Calculated properties

alpha-WC, (0001) plane strained biaxially by +1% | r2SCAN meta-GGA | density of states within about 0.2 eV of the Fermi level 0.138 states/eV per atom | Drude plasma energy (mean over directions) 3.146 eV | Drude plasma energy (in the basal plane) 3.260 eV | Drude plasma energy (along c) 2.904 eV | resistivity times mean free path, ρλ (mean over directions) 27.40 10⁻¹⁶ Ω m² | resistivity times mean free path, ρλ (in the basal plane) 24.95 10⁻¹⁶ Ω m²
NaCl-type ScP | GGA-PBEsol | density of states within about 0.2 eV of the Fermi level 0.132 states/eV per atom | Drude plasma energy (mean over directions) 3.270 eV | resistivity times mean free path, ρλ (mean over directions) 34.65 10⁻¹⁶ Ω m²
trigonal Ti2NbCN2 [P3m1, No. 156] | GGA-PBE | density of states within about 0.2 eV of the Fermi level 0.379 states/eV per atom
delta-AuSn [P63/mmc], at 6 GPa | GGA-PBEsol | density of states within about 0.2 eV of the Fermi level 0.313 states/eV per atom | mean Fermi velocity 11.59 10⁵ m/s | Drude plasma energy (mean over directions) 7.535 eV | Drude plasma energy (in the basal plane) 7.755 eV | Drude plasma energy (along c) 7.073 eV | resistivity times mean free path, ρλ (mean over directions) 10.53 10⁻¹⁶ Ω m²
trigonal MgGeAs2 [P3m1, No. 156] | SCAN | density of states within about 0.2 eV of the Fermi level 0.192 states/eV per atom | mean Fermi velocity 2.754 10⁵ m/s
hexagonal LuAuGe [P6_3mc, No. 186] | GGA-PBEsol (remark: doubtful) | density of states within about 0.2 eV of the Fermi level 0.141 states/eV per atom
hexagonal Ti2CS [P6_3/mmc, No. 194], (0001) plane strained biaxially by -2% | GGA-PBEsol | density of states within about 0.2 eV of the Fermi level 0.209 states/eV per atom | energy relative to the unstrained cell 12.31 meV/atom | mean in-plane stress, positive in tension -8.452 GPa
HfZr3N4 [P4/mmm] | WC | density of states within about 0.2 eV of the Fermi level 0.305 states/eV per atom
tetragonal SrCd2Ga2 [I4/mmm, No. 139] | DFT-LDA | density of states within about 0.2 eV of the Fermi level 0.337 states/eV per atom
β1-Cu3Al, under an applied pressure of 10 GPa | r2SCAN meta-GGA | density of states within about 0.2 eV of the Fermi level 0.249 states/eV per atom | mean Fermi velocity 12.29 10⁵ m/s | Drude plasma energy (mean over directions) 9.476 eV | resistivity times mean free path, ρλ (mean over directions) 6.893 10⁻¹⁶ Ω m²
hexagonal PtGe [P6_3/mmc, No. 194], fixed PtSn cell | GGA-PBEsol | density of states within about 0.2 eV of the Fermi level 0.535 states/eV per atom | mean Fermi velocity 6.749 10⁵ m/s | Drude plasma energy (mean over directions) 6.409 eV | Drude plasma energy (in the basal plane) 6.782 eV | Drude plasma energy (along c) 5.589 eV | resistivity times mean free path, ρλ (mean over directions) 9.478 10⁻¹⁶ Ω m²
trigonal NiTi2 [P-3m1, No. 164] | DFT-LDA | density of states within about 0.2 eV of the Fermi level 1.091 states/eV per atom | mean Fermi velocity 3.149 10⁵ m/s
W [Im-3m], +2% biaxial strain in the (111) plane | r2SCAN meta-GGA | density of states within about 0.2 eV of the Fermi level 0.390 states/eV per atom | mean Fermi velocity 8.275 10⁵ m/s | Drude plasma energy (mean over directions) 7.312 eV | Drude plasma energy (in the basal plane) 7.253 eV | Drude plasma energy (along c) 7.428 eV | resistivity times mean free path, ρλ (mean over directions) 9.258 10⁻¹⁶ Ω m²; vs experimental value: W (Im-3m): product of resistivity and mean free path = 10.1 10⁻¹⁶ Ω m² (film, by Fuchs' model, Fuchs-Sondheimer fit of resistivity against thickness); unstrained W (Im-3m): plasma energy = 6.4 eV, plasma energy = 6.2 eV (295 K, Drude fit)
LaAuGe [P63mc], -1.5% biaxial strain in the (0001) plane | GGA-PBE (remark: doubtful) | density of states within about 0.2 eV of the Fermi level 0.218 states/eV per atom
VTaB2 [P-6m2], on the lattice of VTaC2 | GGA-PBEsol (remark: doubtful) | density of states within about 0.2 eV of the Fermi level 0.157 states/eV per atom
orthorhombic NbMo [Cmme, No. 67] | TPSS | density of states within about 0.2 eV of the Fermi level 0.652 states/eV per atom | mean Fermi velocity 6.141 10⁵ m/s
tetragonal ordered AgIn0.5Ga0.5 [P4/mmm, No. 123] | GGA-PBEsol | density of states within about 0.2 eV of the Fermi level 0.331 states/eV per atom | elastic constant C11 108.3 GPa | elastic constant C12 70.56 GPa | elastic constant C13 67.15 GPa | elastic constant C33 111.6 GPa | elastic constant C44 -3.46 GPa
Ti2AlC MAX phase [P6_3/mmc, No. 194], (0001) plane strained biaxially by +1.5% | GGA-PBE | density of states within about 0.2 eV of the Fermi level 0.343 states/eV per atom | energy relative to the unstrained cell 6.316 meV/atom | mean in-plane stress, positive in tension 4.788 GPa
orthorhombic ordered TiNb0.5Ta0.5N2 [Cmmm, No. 65], fixed Ti2NbVN4 cell | r²SCAN+D3(BJ)-ATM+SOC | density of states within about 0.2 eV of the Fermi level 0.386 states/eV per atom
PtAl [I41/amd], on the lattice of PtCu | r2SCAN meta-GGA | density of states within about 0.2 eV of the Fermi level 0.226 states/eV per atom | mean Fermi velocity 9.296 10⁵ m/s | Drude plasma energy (mean over directions) 6.397 eV | Drude plasma energy (in the basal plane) 6.719 eV | Drude plasma energy (along c) 5.699 eV | resistivity times mean free path, ρλ (mean over directions) 12.27 10⁻¹⁶ Ω m²
trigonal AuCuSn2 [P-3m1, No. 164] | LDA (VWN) | density of states within about 0.2 eV of the Fermi level 0.323 states/eV per atom | mean Fermi velocity 11.29 10⁵ m/s
cubic CuAl [Pm-3m, No. 221], fixed NiAl cell | GGA-PBEsol | density of states within about 0.2 eV of the Fermi level 0.274 states/eV per atom | mean Fermi velocity 8.618 10⁵ m/s
trigonal PdAuSiSb [P3m1, No. 156] | GGA-PBE | density of states within about 0.2 eV of the Fermi level 0.417 states/eV per atom | mean Fermi velocity 8.174 10⁵ m/s
Sr2N [R-3m], on the lattice of Ca2N | WC | density of states within about 0.2 eV of the Fermi level 0.318 states/eV per atom | mean Fermi velocity 4.620 10⁵ m/s | Drude plasma energy (mean over directions) 2.796 eV | Drude plasma energy (in the basal plane) 3.250 eV | Drude plasma energy (along c) 1.524 eV | resistivity times mean free path, ρλ (mean over directions) 30.35 10⁻¹⁶ Ω m²
trigonal PbAl2C2 [P-3m1, No. 164] | LAK | density of states within about 0.2 eV of the Fermi level 0.213 states/eV per atom
TaSiC2 [R3m] | GGA-PBEsol | density of states within about 0.2 eV of the Fermi level 0.383 states/eV per atom | mean Fermi velocity 3.751 10⁵ m/s | shear modulus (Hill average) 92.66 GPa | Young's modulus (Hill average) 242.2 GPa | elastic constant C11 400.6 GPa | elastic constant C12 122.9 GPa
fcc Zr | r2SCAN meta-GGA | density of states within about 0.2 eV of the Fermi level 1.409 states/eV per atom | mean Fermi velocity 4.995 10⁵ m/s | Drude plasma energy (mean over directions) 6.536 eV | resistivity times mean free path, ρλ (mean over directions) 6.179 10⁻¹⁶ Ω m²
cubic ScAl3 [Pm-3m, No. 221], fixed RhAl3 cell | r2SCAN meta-GGA | density of states within about 0.2 eV of the Fermi level 0.243 states/eV per atom | shear modulus (Hill average) 128.9 GPa | Young's modulus (Hill average) 312.8 GPa | elastic constant C11 327.2 GPa | elastic constant C12 109.1 GPa | elastic constant C44 144.1 GPa; vs experimental value: unstrained ScAl3 (L1_2, Pm-3m): shear modulus = 68 GPa (298 K), Young's modulus = 166 GPa (298 K)
hexagonal TiWN2 [P-6m2, No. 187], fixed HfWN2 cell | GGA-PBEsol | density of states within about 0.2 eV of the Fermi level 0.148 states/eV per atom | mean Fermi velocity 2.242 10⁵ m/s
HfZrN2 [P4/nmm] | GGA-PBE | density of states within about 0.2 eV of the Fermi level 0.308 states/eV per atom
rhombohedral ordered Zr0.5Ti0.5N [R-3m, No. 166] | DFT-LDA | density of states within about 0.2 eV of the Fermi level 0.377 states/eV per atom | mean Fermi velocity 6.991 10⁵ m/s
orthorhombic TiNbCN [Pmm2, No. 25] | WC | density of states within about 0.2 eV of the Fermi level 0.752 states/eV per atom | mean Fermi velocity 2.580 10⁵ m/s